Simulation summary

GeSiAs₂ [No. 160]
functional: r2SCAN+D4
calculated band gap: 0.3 eV

ZnGa₂GeN₄ [No. 36]
functional: G0W0 with spin-orbit coupling
calculated band gap: 3.1 eV
experiment: ZnGa2GeN4 (alloy, P63mc): band gap 3.02 eV

spinel MgGa₂O₄
functional: GW (G₀W₀@r2SCAN)
calculated band gap: 6.0 eV

LaDyTi₂O₅S₂ [No. 107]
functional: r2SCANh
remark: 4f levels left out
calculated band gap: 1.8 eV

GaAlO₃ [No. 161]
functional: DFT-r2SCAN
calculated band gap: 4.8 eV
experiment: GaAlO3 (alloy, R-3c): band gap 6.45 eV (film, XPS energy-loss onset)

CuBeAuSiTe₄ [No. 82]
functional: HSE06+D3
calculated band gap: 1.3 eV

Hf₂(CN₂)N₂ [No. 164]
functional: DFT-HSE06
calculated band gap: 3.5 eV

HgGeF₆ [No. 148]
functional: DFT-r2SCAN
calculated band gap: 3.4 eV

Sm₅Ir₂O₁₂ [No. 88]
functional: DFT-HSE06
remark: 4f levels left out
calculated band gap: 1.1 eV

Ge₂SbSe₂ [No. 160]
functional: HSE06+D3
calculated band gap: 0.2 eV

Tm₁₀Zr₄O₂₃ [No. 38]
functional: r2SCAN0
remark: 4f levels left out
calculated band gap: 6.4 eV

LiCuAl₇O₁₄H₅ [No. 160]
functional: DFT-HSE06
calculated band gap: 4.1 eV

Li3Sc7Ge4Mo12S42 [P1]
functional: DFT-r2SCAN
calculated band gap: 1.2 eV

CaCl2 [Fm-3m]
functional: PBE0
calculated band gap: 7.0 eV
experiment: CaCl2 (Pnnm): band gap 10.5 eV (single crystal, XPS and quantum yield)

IrTe₅ [No. 164]
functional: vdW-DF-cx
calculated band gap: 0.0 eV

K₂TaSbO₆ [No. 195]
functional: DFT-r2SCAN
calculated band gap: 3.9 eV

SnSe [Pbca]
functional: DFT-HSE06
calculated band gap: 1.4 eV
experiment: SnSe (orthorhombic layered (GeS type), Pnma): band gap 0.8 eV (single crystal, 300 K, optical reflectance)

Ag₄WO₅ [No. 82]
functional: r2SCAN+U
calculated band gap: 1.0 eV

AlSiCN [No. 156]
functional: r2SCAN+U
calculated band gap: 3.9 eV

AgCdInS₃ [No. 8]
functional: DFT-HSE06
calculated band gap: 1.3 eV

V₂W₂O₁₁ [No. 2]
functional: r2SCAN+U
calculated band gap: 1.7 eV

LiBO₂ [No. 14]
functional: DFT-r2SCAN
calculated band gap: 6.2 eV
experiment: optical gap 7.56 eV (vacuum-UV transmission cutoff)

Mg₃BeS₄ [No. 160]
functional: DD-r2SCANH
calculated band gap: 3.7 eV

ZnGa₂SnP₄ [No. 111]
functional: DFT-HSE06
calculated band gap: 1.5 eV